Q: What does r²SCANh give for AgZn$_{2}$AlO$_{4}$ (space group No. 121)?
A: The magnetic moment per atom is 0.00 Bohr magnetons per atom.

Task: estimate the r²SCAN+rVV10 result for SrRh3Ge2 (space group P6/mmm).
Answer: calculated density 8.61 g/cm³, formation energy ΔE$_{cp}$ relative to the most competing phases -47 meV atom⁻¹, cohesive energy (E$_{coh}$) 5.35 eV/atom and DOS at the Fermi level 0.32 per eV per atom

Task: estimate the r²SCAN result for GdTiO$_{3}$ (space group No. 62).
Answer: enthalpy of formation -3.49 eV/atom

Q: What does r²SCAN give for GaSn$_{2}$Bi (space group No. 122)?
A: The cell volume per atom is 33.9 Å³ per atom.

Task: estimate the r²SCAN result for Sr$_{2}$ScO$_{3}$ (space group No. 71) (remark: with most of the surface rearranged).
Answer: elongation of the Wulff shape 1.02, equilibrium morphology flatness 1.03, largest {hkl} Wulff area fraction 58 %, average surface energy of the equilibrium crystal shape 0.314 J m-2 and formation energy of a 5 nm nanoparticle -2.871 eV/atom

Task: estimate the r²SCAN result for GaIrO$_{4}$ (space group No. 109).
Answer: bulk modulus K 241 GPa

Q: What does r²SCAN give for the Zn$_{2}$TiO$_{4}$ (101) surface (space group No. 122)?
A: The surface energy γ is 0.96 J m-2.

Q: What does r²SCAN+rVV10 give for NaLi$_{2}$Bi (space group No. 225)?
A: The enthalpy of formation is -0.60 eV/atom.

Q: What does r²SCAN+U give for YCo$_{8}$O$_{4}$(PO$_{4}$)$_{3}$F$_{4}$ (space group No. 1)?
A: The calculated density is 4.48 g/cm³.

Q: What does r²SCAN+rVV10 give for IrOsSb$_{4}$C$_{6}$O$_{6}$F$_{26}$ (space group No. 1)?
A: The bulk modulus K is 11 GPa.

Task: estimate the r²SCAN result for Zr$_{16}$NiAs$_{15}$ (space group No. 229).
Answer: magnetic moment per atom 0.00 Bohr magnetons per atom

Task: estimate the r²SCAN+rVV10 result for Fe$_{5}$Si (space group No. 164).
Answer: modulus of elasticity in shear 54 GPa and modulus of elasticity 146 GPa

Task: estimate the r²SCANh result for V$_{5}$GaC$_{2}$ (space group No. 71).
Answer: calculated density 6.46 g/cm³ and formation energy ΔE$_{cp}$ relative to the most competing phases 57 meV atom⁻¹

Q: What does r²SCAN give for sulvanite-type Cu3TaS4 (space group P-43m)?
A: The calculated density is 5.01 g/cm³, the formation energy ΔE$_{cp}$ relative to the most competing phases is -64 meV atom⁻¹ and the cohesive energy (E$_{coh}$) is 4.65 eV/atom.

Task: estimate the r²SCAN result for the (105) surface of Sr8Cu3In4N5 (space group Immm).
Answer: surface energy γ 0.70 J m-2

Q: What does r²SCAN+rVV10 give for Ba3Sn4Bi (space group I4/mcm)?
A: The calculated density is 6.43 g/cm³, the formation energy ΔE$_{cp}$ relative to the most competing phases is 17 meV atom⁻¹, the cohesive energy (E$_{coh}$) is 3.69 eV/atom and the DOS at the Fermi level is 0.56 per eV per atom.

Task: estimate the HSE result for Ag$_{8}$Ta$_{3}$Nb$_{4}$SbO$_{24}$ (space group No. 139).
Answer: enthalpy of formation -1.85 eV/atom

Q: What does an estimate of Ce³⁺'s light (r²SCAN+U ΔSCF and a learned potential's force constants) give for Gd$_{3}$(BO$_{3}$)$_{2}$(OH)$_{3}$ (space group No. 9)?
A: The estimated Stokes shift for trivalent cerium is 0.77 eV and the estimated bandwidth of each component of the Ce³⁺ emission doublet at 300 K is 359 meV.

Task: estimate the GGA-PBEsol result for HfTa2C2 (space group Immm).
Answer: magnetic moment per atom 0.00 Bohr magnetons per atom

Q: What does r²SCAN give for the Ba$_{2}$Pd$_{5}$Ge$_{4}$ (221) surface (space group No. 64)?
A: The surface energy γ is 0.88 J m-2.

Task: estimate the revTPSS result for CaPd$_{6}$Bi (space group No. 123).
Answer: calculated density 11.06 g/cm³ and DOS at the Fermi level 0.48 per eV per atom

Task: estimate the r²SCAN result for Sr$_{3}$RhSn$_{3}$ (space group No. 12).
Answer: enthalpy of formation -0.73 eV/atom

Task: estimate the r²SCAN result for La2Zn2O5 (space group C2/c).
Answer: modulus of elasticity in shear 50 GPa and modulus of elasticity 130 GPa

Q: What does HSE give for Sr3Al2O6 (space group R-3m)?
A: The computed electronic band gap is 4.93 eV.
Measurements on Sr3Al2O6 (Pa-3) find a band gap of 6.3 eV.

Q: What does r²SCAN+rVV10 give for CdAsO$_{2}$Cl (space group No. 11)?
A: The magnetic moment per atom is 0.00 Bohr magnetons per atom.

Task: estimate the r²SCAN result for Ag$_{2}$CdSnTe$_{4}$ (space group No. 82).
Answer: r2SCAN-calculated ε$_{inf}$ 11.26

Q: What does r²SCAN give for Zr$_{3}$CBi (space group No. 62)?
A: The magnetic moment per atom is 0.00 Bohr magnetons per atom.

Q: What does RPBE against the same mixture relaxed again give for V$_{3}$CAs (space group No. 63) (compare: mixture)?
A: The RPBE energy relative to the mixture of competing phases is -19 meV atom⁻¹.

Task: estimate the the study of adsorption in HSE06+D4 (starting from r²SCAN+rVV10's structures) result for the (010) surface of CaCd2Te3 (space group Cc).
Answer: energy change on sulfur adsorption using the HSE06 hybrid functional with Grimme's D4 dispersion 0.00 eV

Task: estimate the r²SCAN result for Ti$_{15}$SiO$_{32}$ (space group No. 1).
Answer: elongation of the Wulff shape 1.15, largest {hkl} Wulff area fraction 19 % and particle sphericity from the Wulff construction 0.909

Task: estimate the r²SCAN, against HSE06's band edges result for Bi vacancy in YBiO3 (space group R3c).
Answer: donor level below the CBM 3.10 eV and acceptor transition level relative to the valence band maximum 1.20 eV

Q: What does HSE give for TaIn$_{15}$As$_{16}$ (space group No. 217)?
A: The computed electronic band gap is 0.00 eV.